First-principles data

yttrium oxysulfide (Immm) / r²SCAN / volume: 19.4 Å3/atom
Ga2TeS2 (I41md) / r²SCAN+rVV10 / volume: 25.4 Å3/atom
MgAl2Se2S2 (R-3m) / r²SCAN+rVV10 / volume: 22.4 Å3/atom
Ca3PbS4 (Pmmm) / HSE / volume: 24.2 Å3/atom
Lu3Y2Ge3 (P63/mcm) / r²SCAN / volume: 23.9 Å3/atom
KIrH4 (P4/mmm) / r²SCAN / volume: 10.7 Å3/atom
Mg3SbBr3 (Pm-3m) / r²SCAN+rVV10 / volume: 25.7 Å3/atom
HfBe12 (I4/mmm) / r²SCAN / volume: 8.9 Å3/atom
Li5Al6H4 (R-3m) / r²SCAN+rVV10 / volume: 11.8 Å3/atom
B2 YbZn / r²SCAN / volume: 22.3 Å3/atom; vs experiment: volume = 23.90 Å³/atom (diffraction)
potassium sodium niobate (Pmc21) / r²SCAN / volume: 12.7 Å3/atom
CsSbCl6 (R-3) / r²SCAN+rVV10 / volume: 28.8 Å3/atom
Ni3CoO4 (R-3m) / r²SCAN+U / volume: 9.3 Å3/atom
Li8B18O (C2/m) / r²SCAN / volume: 8.9 Å3/atom
TlAg3Se2 (C2/m) / r²SCAN+rVV10 / volume: 23.2 Å3/atom
niobium pentoxide (C2) / r²SCAN / volume: 14.2 Å3/atom; vs experiment: Nb2O5 (C2/c): volume = 11.91 Å³/atom (diffraction)
ThOs2Al (R-3m) / GGA-PBEsol / volume: 17.9 Å3/atom
Na2AgTaO4 (P2/c) / r²SCAN / volume: 12.7 Å3/atom
TiAl2B4 (Immm) / GGA-PBEsol / volume: 9.2 Å3/atom
rubidium azide (R-3m) / r²SCAN+rVV10 / volume: 22.9 Å3/atom
Na5NTe (P4/mmm) / r²SCAN / volume: 28.3 Å3/atom
strontium oxide (P63/mmc) / optB86b-vdW / volume: 17.1 Å3/atom; vs experiment: SrO (Fm-3m): volume = 14.99 Å³/atom (diffraction)
BaPdSn2Bi (I4mm) / r²SCAN / volume: 28.7 Å3/atom
AsBr5Cl4 (I-4) / rev-vdW-DF2 / volume: 32.0 Å3/atom